Crystal & Space group & System & measured & Functional & Result \\
\hline
Sc4Os7Ge6 & Im-3m & (111) surface & - & r²SCAN & specific surface energy 1.79 J/m^2 \\
ordered Hf$_{0.5}$Ti$_{1.5}$As & I4mm, no. 107 & - & - & r²SCAN & heat of formation -0.95 eV/atom \\
V3W3Si2 & R32 & - & - & r2SCAN+rVV10 & calculated density 11.57 g/cm³; formation energy ΔE$_{cp}$ relative to the most competing phases -9 meV atom⁻¹; cohesion energy 6.61 eV/atom; electronic density of states at the Fermi level N(E$_{F}$) 0.37 per eV per atom \\
SrMnO3 & Pm-3m & - & SrMnO3 (4-layer polytype, P63/mmc): bulk modulus 115.6 GPa (powder, synchrotron XRD in diamond anvil cell) & r²SCAN & bulk elastic modulus 193 GPa \\
MnSe$_{2}$O$_{5}$ & C2/c, no. 15 & - & - & r2SCAN+U & net spin moment 0.00 Bohr magnetons per atom \\
ordered CdTe$_{0.5}$Se$_{0.25}$S$_{0.25}$ & I$\bar{4}$, no. 82 & - & - & GW (G0W0@r2SCAN) & calculated band gap E$_{g}$ 1.69 eV \\
ordered Mg$_{0.25}$Zn$_{0.75}$Se & I$\bar{4}$2m, no. 121 & - & - & r²SCAN & modulus of rigidity 26 GPa; tensile modulus 68 GPa \\
orthorhombic antimony selenide & - & - & band gap 1.2 eV (orthorhombic) & HSE & calculated band gap E$_{g}$ 1.40 eV \\